Computed values

mBJ gives Ta$_4$Pt$_5$Ge$_5$ [#1] a computed largest E$_g$ near the Fermi energy of 1.191 eV and a computed energy separation between the highest filled and lowest empty states of 1.191 eV. r²SCAN gives Ta$_8$VCr$_3$Fe$_4$ [#123] a density of 13.37 g/cm³, an average distance from each atom to its closest neighbor of 2.658 angstrom, a unit cell dimension a of 6.157 angstrom, a cell length c of 6.155 angstrom, a mean separation ⟨d⟩ between chromium and its 8 closest neighbors of 2.664 angstrom and a mean separation ⟨d⟩ between vanadium and its 8 closest neighbors of 2.682 angstrom. LDA predicts that KFeCl$_3$ [#12] has a computed bandgap of 0.00 eV. r²SCAN-L gives the (110) surface of MgZnSi2O6 [C2/c] (12.9 Å film) (remark: doubtful: it includes the strain energy of another functional's geometry) a surface energy per unit area of 1.03 J/m². r²SCAN+rVV10 gives a neutral Ge vacancy (next to 4 Si) in Si5Ge2Sn3 [Imm2] (30-atom cell, from the pure elements) a formation energy E$_f$ of 3.70 eV. HISS gives FeCo$_3$Ni$_2$ [#156] a magnetic moment of 1.76 Bohr magnetons per atom. WC predicts that a substitutional copper impurity at the cadmium site (Cu$_{Cd}$) (site 1 of 2) in ordered Mg$_{0.25}$Cd$_{0.75}$Te [#38] (on 1 of 12 sublattice sites) has a substitution energy of 1.49 eV. GGA-PBEsol gives a substitutional cadmium impurity at the copper site (Cd$_{Cu}$) (site 3 of 3) in Cu$_5$Si$_2$S$_7$ [#1] (on 1 of 10 sublattice sites) a DOS near E$_F$ (about ±0.4 eV) of 0.347 states/eV per atom. r²SCAN gives Ba$_4$Sn$_2$Bi$_5$ [#10] a unit cell dimension a of 8.274 angstrom, a b lattice parameter of 5.158 angstrom, a cell length c of 9.914 angstrom, a density of 7.221 g/cm³, an average distance from each atom to its closest neighbor of 3.261 angstrom and a conventional-cell β of 95.37 deg. r²SCAN+rVV10 predicts that a substitutional gold impurity at the nickel site (Au$_{Ni}$) in Zr$_3$CoNiSi$_3$ [#38] (on 1 of 6 sublattice sites) has a substitution energy of 0.97 eV. LDA gives WRh$_8$ [#139] (remark: doubtful: it includes the strain energy of another functional's geometry) a heat of formation of -0.14 eV atom⁻¹. PBE0 gives kusachiite (Bi$_2$CuO$_4$) (remark: not the ground state) a computed largest E$_g$ near the Fermi energy of 3.239 eV, a computed energy separation between the highest filled and lowest empty states of 3.239 eV and a max. atomic spin moment m$_s$ of 0.712 μB. When Bi2CuO4 (P4/ncc) is measured, the band gap is 1.7 eV and the ordered moment is 0.93 μB (for Cu, 1.5 K, neutron powder diffraction).